DFT results

Within hybrid DFT (HSE06), ThNF (No. 129) is found to have a magnetic moment of 0.00 μB/atom.

PbP2F12 (No. 115) was studied in hybrid DFT (HSE06), where its calculated direct band gap equals 8.26 eV.

Within DFT (r2SCAN), YThB4 (Immm) is found to have a ρ_calc of 7.76 g/cc, an energy relative to the most stable decomposition products of 82 meV per atom, an atomisation energy per atom of 6.32 eV atom⁻¹ and a DOS at the Fermi level of 0.38 per eV per atom.

C6H8O4Se2 (P-1) was studied in r2SCAN+rVV10, where its ρ_calc equals 2.24 g/cc, its energy relative to the most stable decomposition products equals 209 meV per atom and its atomisation energy per atom equals 4.52 eV atom⁻¹.

Within r2SCAN+rVV10, FeMnTe2 (No. 49) is found to have a largest site-resolved magnetic moment of 4.14 Bohr magnetons, a saturation magnetic polarisation J_s of 0.00 T and a min(E_non-FM) − E_FM of -307 meV per magnetic atom.

Within DFT (r2SCAN), Sr3Ga4O9 (P-1) is found to have a calculated band gap E_g of 3.55 eV.

Within hybrid DFT (HSE06), β-NaFeO2-type FeLiO2 is found to have a ΔE_f of -1.95 eV atom⁻¹. Experiment gives FeLiO2 (alloy, Fm-3m) a formation enthalpy of -750.7 kJ/mol (solution calorimetry).

Bi3Au2Pd (No. 160) was studied in DFT (r2SCAN), where its ΔE_f equals -0.05 eV atom⁻¹.

TaCrMn2O6 (No. 146) was studied in PBE+U, where its calculated band gap E_g equals 2.91 eV.

V2HoB6 (No. 191) was studied in DFT-PBE, where its modulus of rigidity equals 221.9 GPa and its E equals 507 GPa.

SnNb2C MAX phase (No. 194) was studied in r2SCAN+rVV10, where its ρ_calc equals 8.32 g/cc, its energy relative to the most stable decomposition products equals -36 meV per atom, its atomisation energy per atom equals 6.70 eV atom⁻¹ and its DOS at the Fermi level equals 0.40 per eV per atom. Experimentally, it has a density of 8.4 g/cm³ (theoretical density from lattice parameters).

V2CoO6 (No. 136) was studied in DFT (r2SCAN), where its average volume per atom equals 9.3 Å³ per atom. When V2CoO6 (C2) is measured, the volume is 11.12 Å³/atom (diffraction).

RbCu2Br3 (Cmcm) (compare: mixture) was studied in DFT-PBE, where its volume per atom (PBE) equals 30.29 Å³ per atom and its PBE formation energy equals -0.780 eV atom⁻¹.

Within r2SCAN+rVV10, K2SiBr6 (Fm-3m) is found to have an average volume per atom of 29.1 Å³ per atom.

TaSrLi3O5 (No. 2) was studied in DFT (r2SCAN), where its average volume per atom equals 12.7 Å³ per atom.

Within r2SCAN+rVV10, Ba3Tl4O5 (No. 160) is found to have a calculated band gap E_g of 2.01 eV.

Within r2SCAN+rVV10, BaSiO2S (No. 33) is found to have a magnetic moment of 0.00 μB/atom.

AgFeF5 (C2/c) was studied in r2SCAN+U, where its largest site-resolved magnetic moment equals 4.01 Bohr magnetons, its saturation magnetic polarisation J_s equals 0.00 T and its min(E_non-FM) − E_FM equals -22 meV per magnetic atom.

Ga5Al(BO3)6 (P-3) was studied in DFT (r2SCAN), where its magnetic moment equals 0.00 μB/atom.

Zn4Te3S (I-42m) was studied in r2SCAN+rVV10, where its ΔE_f equals -0.61 eV atom⁻¹.

Within r2SCAN+rVV10, MnSb2S4 (No. 62) is found to have a largest site-resolved magnetic moment of 4.25 Bohr magnetons, a saturation magnetic polarisation J_s of 0.00 T and a min(E_non-FM) − E_FM of -20 meV per magnetic atom.

Within r2SCAN+U, RuMn2O6 (No. 136) is found to have a ρ_calc of 5.75 g/cc, an energy relative to the most stable decomposition products of -12 meV per atom and a DOS at the Fermi level of 0.16 per eV per atom.

Within r2SCAN+rVV10, VCo3Se4 (No. 160) is found to have a magnetic moment of 0.00 μB/atom.

Co2Cu (P-3m1) was studied in DFT (r2SCAN) (remark: the magnetic order is undecided), where its magnetic moment equals 0.00 μB/atom.

Within hybrid DFT (HSE06), BiAl(BO3)2 (C2) is found to have a calculated band gap E_g of 5.63 eV.

MnNa2O2 (No. 71) was studied in r2SCANh, where its largest site-resolved magnetic moment equals 2.73 Bohr magnetons, its saturation magnetic polarisation J_s equals 0.00 T and its min(E_non-FM) − E_FM equals -75 meV per magnetic atom.

FeZn3S4 (No. 115) was studied in DFT (r2SCAN), where its average volume per atom equals 19.5 Å³ per atom.

Within DFT-PBE, NaRb3Te (No. 221) is found to have a ρ_calc of 1.90 g/cc and an atomisation energy per atom of 1.66 eV atom⁻¹.

Within DFT (r2SCAN), CsRbNa2H4 (P4mm) is found to have a calculated band gap E_g of 3.09 eV.

Within DFT (r2SCAN), PdNaF5 (No. 15) is found to have a ρ_calc of 3.78 g/cc, an energy relative to the most stable decomposition products of 41 meV per atom and an atomisation energy per atom of 3.26 eV atom⁻¹.

Within rev-vdW-DF2, MgCl2·2H2O (No. 12) is found to have a magnetic moment of 0.00 μB/atom.

Ti2Na2As2O (No. 139) was studied in DFT (r2SCAN), where its ρ_calc equals 4.06 g/cc, its energy relative to the most stable decomposition products equals -39 meV per atom and its atomisation energy per atom equals 4.31 eV atom⁻¹.